crystal & symmetry & system & functional & remark & result & expt. \\
\hline
trigonal GaSc$_{3}$O$_{6}$ & #164 & - & DFT-PBEsol & - & formation energy from the elements -3.01 eV atom⁻¹ & - \\
tetragonal Au$_{3}$Sb & #139 & - & vdW-DF-cx & - & V/N 19.0 Å^3/atom & - \\
Ga5N4 & R-3m & - & RPA@r2SCAN & - & formation energy from the elements -0.05 eV atom⁻¹ & - \\
orthorhombic RuFeB$_{2}$ & #44 & - & OFR2 & - & formation energy from the elements -0.23 eV atom⁻¹ & - \\
CsRbNa2BrCl3 & Cm & - & DFT-HSE06 & without LO-TO splitting & highest phonon wavenumber at q = 0 (without LO–TO splitting) 181 cm-1 & - \\
monoclinic IrCdRbBr$_{4}$Cl$_{2}$ & #5 & - & BEEF-vdW & - & V/N 34.3 Å^3/atom & - \\
Sr6Cu2AuBi3 & Immm & - & r2SCAN+SOC & doubtful: it includes the strain energy of another functional's geometry & formation energy from the elements -0.67 eV atom⁻¹ & - \\
rhombohedral BiAu$_{3}$Na$_{2}$KSb & #160 & - & WC & - & formation energy from the elements -0.34 eV atom⁻¹ & - \\
monoclinic Mo$_{5}$Sc & #12 & +0.75% equibiaxial strain in (001) & HSEsol & - & calculated electronic band gap 0.00 eV & - \\
CaBi2TiO6 & R3 & - & r2SCAN+D3(BJ)-ATM & - & directionally averaged hole effective mass (harmonic mean) 2.537 m_0 & - \\
orthorhombic Mn$_{2}$Fr$_{2}$BrCl$_{5}$ & #38 & - & SCAN+rVV10 & not the ground state & maximum local spin moment 4.517 μ_B & - \\
tetragonal Cu$_{2}$AgIr & #123 & - & HISS & - & calculated electronic band gap 0.00 eV & - \\
tetragonal SnCaBa & #129 & - & DFT-r2SCAN & - & calculated minimum direct energy gap 0.449 eV & - \\
ilmenite SnCdO$_{3}$ & #148 & [11-20] axis strained uniaxially by +0.75% & GW (G0W0 from PBE) & - & calculated electronic band gap 2.27 eV & unstrained SnCdO3 (ilmenite, R-3): band gap 3.07 eV \\
trigonal Bi$_{2}$SrO$_{6}$ & #162 & - & DFT-HSE06 & - & V/N 16.0 Å^3/atom & volume 15.77 Å³/atom (diffraction) \\
HgSnSe2 & P4/mmm & - & SCAN & - & DOS within ~0.2 eV of E$_{F}$ 0.231 states/eV per atom; mean magnitude of the group velocity on the Fermi surface 8.511 10⁵ m/s & - \\
orthorhombic AuZr & #51 & - & DFT-HSE06 & - & calculated electronic band gap 0.00 eV & - \\
tetragonal InLiO$_{2}$ & #122 & - & M05 & - & calculated electronic band gap 4.20 eV & InLiO2 (I41/amd): optical gap 4.0 eV (from a Tauc plot, at an unstated temperature, by diffuse reflectance, on a powder) \\
orthorhombic GaInPSb & #25 & +3% equibiaxial strain in (100) & DFT-PBEsol & - & strain energy 17.15 meV per atom; average in-plane normal stress (+ tensile, − compressive) 3.208 GPa & - \\
tetragonal TaYSb & #129 & at the lattice parameters of YHfSb & DFT-HSE06 & - & calculated electronic band gap 0.00 eV & - \\
tetragonal ZnCd$_{3}$S$_{4}$ & #115 & - & PET-MAD-S 1.6 (machine-learned potential) & - & formation energy from the elements -0.86 eV atom⁻¹ & - \\
orthorhombic AlGaNAs & #17 & - & DFT-HSE06 & doubtful: the average over energy may be far from the value at the Fermi level itself, and can even change the other way & DOS within ~0.2 eV of E$_{F}$ 0.067 states/eV per atom & - \\
monoclinic Mo$_{3}$TeS$_{2}$Se$_{3}$ & #8 & - & rVV10 & - & V/N 21.3 Å^3/atom & - \\
tetragonal V$_{2}$InYO$_{8}$ & #82 & - & DFT-r2SCAN & - & volumetric mass density 5.278 g/cm^3; mean nearest-neighbor separation 1.819 angstrom; a 4.965 angstrom; unit-cell edge length c 11.07 angstrom; average nearest-neighbor distance at the 8-coordinate In site 2.303 angstrom & - \\
Ca2BeSbBi & Cmc21 & - & DD-PBE0 & - & calculated minimum direct energy gap 1.040 eV & - \\
monoclinic Pt$_{5}$Ge & #12 & - & vdW-DF3-opt1 & - & DOS within ~0.2 eV of E$_{F}$ 0.895 states/eV per atom & - \\
Ni2Si & Pmmn & - & DFT-PBEsol & - & electron-phonon interaction constant lambda 0.194; average distance an electron travels between collisions at 300 K 12.57 nm & - \\
monoclinic WLuSr$_{2}$O$_{6}$ & #12 & +6.75% shear deformation between [100] and [010] & DFT-PBEsol & - & DOS within ~0.2 eV of E$_{F}$ 0.337 states/eV per atom; strain energy 10.04 meV per atom; shear stress 3.982 GPa & - \\
tetragonal Bi$_{5}$Al$_{3}$Ga$_{2}$ & #119 & - & HISS & - & calculated electronic band gap 0.00 eV & - \\
AcKSe2 & R-3m & -1% biaxial strain in the (0001) plane & DFT-PBEsol & - & V/N 33.1 Å^3/atom & - \\
monoclinic Ag$_{2}$RhIr$_{3}$Ca$_{4}$ & #8 & - & r2SCAN+SOC & - & V/N 21.3 Å^3/atom & - \\
hexagonal AlMo$_{4}$TiC$_{2}$ & #187 & - & r2SCAN+SOC & - & V/N 13.5 Å^3/atom & - \\